Computed values

PBE predicts that CdSiH3F3 [Pmmm, orthorhombic] has an average volume per atom of 14.7 A^3/atom. PBE+D3(BJ) predicts that trigonal Te [P3121] (-1.5% uniaxial strain along [11-20]) has an E_strained − E_unstrained of 0.807 meV/atom and an applied uniaxial stress (σ > 0 for tension) of -0.551 GPa. PBEsol predicts that Nb3AsP2 [Cm] (+4.5% biaxial strain in the (001) plane) has a longest As–X distance (X = first-shell neighbor) of 2.653 Å and an out-of-plane strain normal to (001) of -3.453 %. PBEsol predicts that LaYHf2O7 [Imma, orthorhombic] (-1% isotropic strain within the (100) plane) has a longest O–X distance (X = first-shell neighbor) of 2.351 Å and an out-of-plane strain normal to (100) of 0.782 %. LDA predicts that boron arsenide [P63/mmc, hexagonal] (+1.5% isotropic strain within the (0001) plane) has an average volume per atom of 18.0 A^3/atom. In experiments on unstrained BAs (F-43m), the volume is 13.63 Å³/atom (diffraction). PBEsol predicts that CoPd2Si6 [P-3m1] has a crystal density of 5.583 g/cm³, an average nearest-neighbor distance of 2.360 Å, an a-axis lattice constant of 3.899 Å, a lattice parameter c of 9.947 Å and an average nearest-neighbor distance at the 8-coordinate Pd site of 2.469 Å. PET-OMAD-S (machine-learned potential) predicts that TaNb4N5 [R-3m] (at 12 GPa) has an average volume per atom of 10.1 A^3/atom. rev-vdW-DF2 predicts that brucite-type H2CoO2 (-1.6% isotropic strain within the (0001) plane) has an average volume per atom of 7.6 A^3/atom.